crystal  space group  expt.  theory  remark  result
10^20.3 cm⁻³ Nb-doped WS2 from growth at 1100 °C and anion share 0.87  -  -  Ours   (r²SCAN)  in holes, at the solubility limit  log10 of the doping limit per cubic centimeter 20.87
UCoAs2  P4/nmm, No. 129  saturation moment per atom = 0.45 μB  r2SCAN  the magnetic order is undecided  maximum local magnetic moment 2.00 μ_B; μ0M 0.09 T; modulus of the electron spin polarization P(EF) 49 %; lowest energy among non-FM spin configurations, referenced to FM -82 meV per magnetic atom